Computed values

Task: estimate the r2SCAN+rVV10 result for BaIrSiO6 (P312).
Answer: cell volume per atom 14 Å³/atom

Q: What does GGA-PBEsol give for rhombohedral SnGe6Pb (No. 160)?
A: The cell volume per atom is 26 Å³/atom.

Experimentally, unstrained WC (P-6m2) has a volume of 10.38 Å³/atom (diffraction).
Q: What does r²SCAN give for hexagonal WC (P-6m2) (+1.6% uniaxial strain along [0001])?
A: The cell volume per atom is 11 Å³/atom.

Q: What does r2SCAN+SOC give for hexagonal ScMoC2 (No. 194)?
A: The cell volume per atom is 11 Å³/atom.

Task: estimate the SevenNet-0 (machine-learned potential) result for LuOF (P21/c).
Answer: cell volume per atom 13 Å³/atom

Q: What does N12 give for Zr2O (P-3m1)?
A: The cell volume per atom is 16 Å³/atom.

Task: estimate the r2SCAN+rVV10 result for CdZn4Se5 (I-4m2).
Answer: cell volume per atom 24 Å³/atom

Task: estimate the CHGNet 0.3.0 (machine-learned potential) result for Nb2C (P-3m1) (-2.4% uniaxial strain along [0001]).
Answer: cell volume per atom 14 Å³/atom

Task: estimate the MS-B86bl result for hexagonal YNi2Al (No. 194).
Answer: cell volume per atom 17 Å³/atom

Task: estimate the HSE06 result for tetragonal AlNiPt2 (No. 123) (remark: doubtful).
Answer: cell volume per atom 14 Å³/atom

Q: What does MACE-MPA-0 (machine-learned potential) give for cubic ZrCo5 (No. 216)?
A: The cell volume per atom is 13 Å³/atom.

Q: What does HISS+SOC give for monoclinic SnGe3 (No. 8)?
A: The cell volume per atom is 25 Å³/atom.

Task: estimate the PET-OMAD-S+D3(BJ) (machine-learned potential) result for monoclinic tellurium disulfide (No. 5) ((100) in-plane biaxial strain of +1.2%) (remark: doubtful: it relaxed to a cell whose proportions differ from the given one's by over 8%).
Answer: cell volume per atom 22 Å³/atom

Task: estimate the r2SCAN+rVV10 result for trigonal TiMo2S4Se2 (No. 164).
Answer: cell volume per atom 19 Å³/atom

Q: What does HSE06 give for hexagonal CsIrSe2 (No. 194)?
A: The cell volume per atom is 25 Å³/atom.

Q: What does optB88-vdW give for tetragonal YAu5 (No. 123)?
A: The cell volume per atom is 20 Å³/atom.